Simulation summary

crystal & space group & system & theory & atomic volume [A^3/atom] & measured \\
\hline
Ta₄Mo₃ & No. 139 & uniaxial [100] strain of +1% & DFT-PBEsol & 17 & - \\
Ti₂VIr₂CoAl₂ & No. 82 & - & DFT-PBEsol & 14 & - \\
CaPb4Te5 & I4/m & - & hybrid DFT (HSE06) & 34 & - \\
Y₃SiN & No. 63 & under biaxial strain of -0.5% in the (001) plane & PET-OMat-S (machine-learned potential) & 21 & - \\
Ta₂NbSbO₁₀ & No. 6 & - & DFT-PBEsol & 17 & - \\
cubic perovskite rubidium lead trichloride & - & - & DFT (r2SCAN) & 36 & - \\
Sc₂OS₂ & No. 129 & under biaxial strain of +3.6% in the (001) plane & DFT-PBEsol & 18 & - \\
ordered SrAuP₀.₅As₀.₅ & No. 187 & uniaxial [112̄0] strain of +2.4% & PBEsol+D3 & 23 & - \\
scandium(III) telluride & No. 70 & under 1 GPa pressure & DFT-PBEsol & 28 & Sc2Te3 (Fddd) at ambient pressure: volume 29.41 Å³/atom (298 K, diffraction) \\
Ti₄VC₂N₃ & No. 160 & - & PET-OMat-S (machine-learned potential) & 10 & - \\
ordered Hf₀.₅Zr₀.₅Nb₂MoC₃ & No. 6 & - & hybrid DFT (HSE06) & 12 & - \\
L11 PtCu & R-3m & +0.8% biaxial strain in the (10-10) plane & OFR2 & 14 & - \\
Nb₂CoTa₅ & No. 44 & - & DFT (r2SCAN) & 17 & - \\
TlFeMo₂O₈ & No. 164 & - & PBE+U & 18 & - \\
Au4Ni & I4/mmm & - & DFT-PBEsol & 16 & - \\
strontium plumbate & No. 221 & - & MACE-MPA-0 (machine-learned potential) & 16 & SrPbO3 (Pnma): volume 14.54 Å³/atom (diffraction) \\